First-principles data

Formula  Symmetry  System  measured  Theory  Remark  Result
Al<sub>5</sub>InP<sub>4</sub>As<sub>2</sub>  Cm, no. 8  -  -  GFN1-xTB (tight binding)  -  bulk modulus K 66 GPa
HfGeTe<sub>4</sub>(110) slab  Cmc2<sub>1</sub>, no. 36  t<sub>film</sub> = 11.5 Å  -  PBE0@PBE  -  CBM depth below vacuum 3.86 eV
Bi<sub>2</sub>Sb<sub>2</sub>S<sub>3</sub>Te<sub>3</sub>  Cm, no. 8  isolated sheet, 1L  -  hybrid DFT (HSE06)  doubtful  ionization energy 5.80 eV
B33 ZrNi  Cmcm  -  formation enthalpy -97.1 kJ/mol (powder, calorimetry)  PW91  -  formation enthalpy -0.49 eV atom⁻¹
Mg<sub>3</sub>Cd<sub>3</sub>Zn<sub>6</sub>Se<sub>8</sub>S<sub>4</sub>  Cm, no. 8  -  -  PET-MAD-S 1.6 (machine-learned potential)  -  volume per atom 23.9 Å³/atom
SrCa<sub>3</sub>Hg<sub>2</sub>Sn<sub>2</sub>  P-4m2, no. 115  -  -  DFT (PBE)  -  transverse elastic wave velocity in the polycrystal 2.110 km s⁻¹; Debye characteristic temperature from elastic data 224.0 K
CuAu-ordered In<sub>0.5</sub>Al<sub>0.5</sub>As  -  neutral As-on-Al antisite defect, biaxially strained by +2% in the (001) plane, cell of 32 atoms  -  DFT (PBE)  -  mean outward NN displacement Δr around the defect 0.132 Å; maximum atomic displacement in the host lattice 0.133 Å
ordered K<sub>2</sub>Se<sub>2.5</sub>S<sub>0.5</sub>  Cm, no. 8  -  -  DFT (PBEsol)  -  hole conductivity effective mass (directional harmonic mean) 1.635 m_e; shear modulus (VRH average) 10.50 GPa; Young's modulus (Voigt–Reuss–Hill average) 26.32 GPa; maximum phonon frequency at Γ (simulation cell) 326.9 1/cm; mixing energy relative to K<sub>2</sub>S<sub>3</sub> and K<sub>2</sub>Se<sub>3</sub> in the Cmc21 structure 18.00 meV per atom; isotropic Poisson ratio (VRH) 0.253
TiNbSiGe  Pmmn, no. 59  -  -  DFT (PBE)  -  average DOS within approximately ±0.4 eV of the Fermi level 0.517 states/eV per atom
Li<sub>3</sub>Ga<sub>2</sub>AlO<sub>6</sub>  C2/m, no. 12  -  -  MACE-MPA-0 (machine-learned potential)  -  shear modulus (VRH average) 87.64 GPa; Young's modulus (Voigt–Reuss–Hill average) 217.0 GPa
Pd  -  (10-10) film, about 9 Å thick  -  DFT (PBEsol)  -  lattice constant a 2.719 Å; unit cell dimension b 4.565 Å; average nearest-neighbour interatomic distance 2.657 Å; out-of-plane distance between the outermost atoms 6.941 Å
brucite-type H<sub>2</sub>CoO<sub>2</sub>  -  isolated sheet, layer count 2  -  r2SCAN+rVV10  doubtful: the average over energy may be far from the value at the Fermi level itself, and can even change the other way  average DOS within approximately ±0.2 eV of the Fermi level 0.984 states/eV per atom
Sn<sub>6</sub>S<sub>3</sub>SeTe<sub>2</sub>  P-1, no. 2  neutral native S interstitial, 24-site supercell, all Δμ = 0 relative to the elemental phases  -  DFT (r2SCAN)  doubtful: it includes the strain energy of another functional's geometry  formation enthalpy 2.28 eV
alpha-GaGeTe  -  neutral interstitial Cu atom, 24-atom supercell  -  r2SCAN+D3(BJ)  -  maximum atomic displacement in the host lattice 0.132 Å
ZrO2  P42/nmc  (100) surface, 9.0 Å film  bulk ZrO2 (tetragonal, P42/nmc): band gap 5.8 eV  HSE06@PBE  -  theoretical E<sub>g</sub> 4.85 eV
TaNbCN(010) slab  Cm, no. 8  t<sub>film</sub> = 6.0 Å  -  DFT (PBE)  -  average nearest-neighbour interatomic distance 2.109 Å; slab thickness between the outermost nuclei 4.290 Å; smallest interatomic separation 2.011 Å
Re7B3  P63mc  -  a = 7.5, c = 4.88 Å (hexagonal)  DFT (PBEsol)  -  lattice constant a 7.487 Å; unit-cell edge length c 4.881 Å
Ge<sub>7</sub>C  Cm, no. 8  substitutional Al on the Ge site (site 6 of 7), 7.14% Al-doped  -  DFT (PBEsol)  -  average DOS within approximately ±0.4 eV of the Fermi level 0.143 states/eV per atom
ordered Sb<sub>2</sub>S<sub>1.5</sub>Te<sub>1.5</sub>  Cm, no. 8  isolated sheet, layer count 2  -  PBE+D3  doubtful  ionization energy 5.77 eV
CoNiGeSi(010) slab  Pmc2<sub>1</sub>, no. 26  t<sub>film</sub> = 17.7 Å  -  DFT (PBE)  -  surface energy γ 1.91 J/m2
monoclinic GaAlO<sub>3</sub>(100) slab  C2/m, no. 12  t<sub>film</sub> = 11.8 Å  -  DFT (PBEsol)  -  ionization energy 7.18 eV
Ti<sub>2</sub>SiTe<sub>6</sub>(010) slab  C2/m, no. 12  t<sub>film</sub> = 7.3 Å  -  revPBE  -  CBM depth below vacuum 4.52 eV
Tl<sub>2</sub>SnCl<sub>6</sub>  Fm-3m, no. 225  -  a = 9.99 Å (K2PtCl6 type (J1_1))  DFT (PBE)  -  lattice constant a 10.28 Å; density ρ 4.531 g/cm³; average nearest-neighbour interatomic distance 2.729 Å; smallest interatomic separation 2.470 Å
Ge3CSi12  R3  -  -  DFT (PBE)  -  theoretical E<sub>g</sub> 0.00 eV
WC-type NbN  P-6m2  (11-20) surface, 5.9 Å film  -  DFT (PBEsol)  doubtful: it includes the strain energy of another functional's geometry  surface energy γ 3.13 J/m2
ordered In<sub>0.5</sub>Ga<sub>0.5</sub>Se  R3m, no. 160  isolated sheet, layer count 3  -  HSE06@PBE  -  theoretical direct band gap 1.396 eV
Ti<sub>3</sub>SnS<sub>8</sub>  P-3m1, no. 164  -  -  PBE+D3(BJ)  -  formation enthalpy -1.15 eV atom⁻¹
ScGaF<sub>6</sub>  R-3, no. 148  -  -  PET-MAD-S 1.6 (machine-learned potential)  -  shear modulus (VRH average) 30.10 GPa; Young's modulus (Voigt–Reuss–Hill average) 61.78 GPa; maximum phonon frequency at Γ (simulation cell) 639.0 1/cm; mixing energy relative to GaF<sub>3</sub> and ScF<sub>3</sub> in the R-3c structure -0.473 meV per atom; isotropic Poisson ratio (VRH) 0.026; longitudinal wave velocity of the polycrystalline aggregate 4.168 km s⁻¹
CsKF2  P4/mmm  (110) surface, 5.7 Å film  -  HSE06@PBE  -  CBM depth below vacuum 0.69 eV
Sb<sub>2</sub>Te<sub>2</sub>S  -  isolated sheet  -  HSE06+D3(BJ)  -  ionization energy 5.25 eV
Hf2P3I3  Pm  sheet, 1 layer  -  PBE+D3(BJ)  doubtful  vacuum work function 5.11 eV
rock-salt ZrC  -  neutral C vacancy defect, 32-atom supercell  -  DFT (PBEsol)  -  average DOS within approximately ±0.4 eV of the Fermi level 0.230 states/eV per atom